DFT results

compound, symmetry, system, expt., theory, remark, result
CGe2Sn, "R3m, No. 160", at a pressure of 2 GPa, -, BEEF-vdW, -, cell volume per atom 19.9 Å³/atom
CsSe3YZn, "Cmcm, No. 63", -, "volume 29.82 Å³/atom (153 K, diffraction)", PET-OMAD-S (machine-learned potential), -, cell volume per atom 29.1 Å³/atom
GaAlPSb, I212121, -, -, PBEsol, -, lowest Γ-point phonon frequency excluding acoustic modes (imaginary reported as negative) 76.20 cm^-1
SeZr2, "P6_3/mmc, No. 194", -, -, HISS, -, average DOS within approximately ±0.2 eV of the Fermi level 0.388 states/eV per atom
AsRhS, "P2_13, No. 198", -, -, r²SCAN, -, lowest Γ-point phonon frequency excluding acoustic modes (imaginary reported as negative) 146.2 cm^-1; average lattice thermal conductivity at room temperature 28.65 W/m·K; average lattice thermal conductivity of the isotopically pure crystal at room temperature 28.72 W/m·K
Li2AlGaI8, C2, -, -, PBEsol+D3(BJ), doubtful: it includes the strain energy of another functional's geometry, mixing energy relative to LiGaI4 and LiAlI4 in the I-4 structure 0.070 meV atom⁻¹
Ba3O4Pt, "I4/mmm, No. 139", -, -, HSE06, -, cell volume per atom 18.1 Å³/atom
HfAu, P4/mmm, -, -, PBEsol, -, phonon-induced electrical resistivity parallel to the basal plane at room temperature 19.52 micro-ohm cm; phonon-limited resistivity along the c axis at room temperature 24.54 micro-ohm cm; λep 0.825; electron mean free path (EMFP) at room temperature 3.371 nm
PdRh3Y4, "P4/mmm, No. 123", -, -, HSE06, -, stiffness matrix element C33 184.0 GPa; stiffness matrix element C44 39.40 GPa; νH 0.330; polycrystalline longitudinal sound velocity 4.584 km s⁻¹; vt (polycrystal) 2.308 km s⁻¹; Debye temperature ΘD from the average sound velocity 282.8 K
Hf2NbRh6Zn3, "Immm, No. 71", -, -, LDA, -, average DOS within approximately ±0.4 eV of the Fermi level 0.471 states/eV per atom
TaNO, C2/m, -4.5% uniaxial strain along [001], "unstrained TaNO (P21/c): highest zone-centre phonon 835 cm⁻¹ (powder, Raman at ambient conditions)", r²SCAN+D3(BJ), without LO-TO splitting, top zone-centre optical mode 982 cm^-1
CuMg3Sr6Zn2, "Cmmm, No. 65", -, -, PBEsol, -, compression modulus 25 GPa